Na2MnCrF7 (P3121): calculated and measured properties

Volume. Calculations give 12.98 Å³/atom with r2SCAN+U. Experiment gives 13.13 Å³/atom (diffraction).